First-principles data

cubic Ag2MoO4 (space group Fd-3m)
functional: B3LYP
remark: without LO-TO splitting
highest phonon wavenumber at q = 0 (without LO–TO splitting): 889 1/cm
experiment: highest zone-centre phonon = 873 cm⁻¹ (powder, micro-Raman)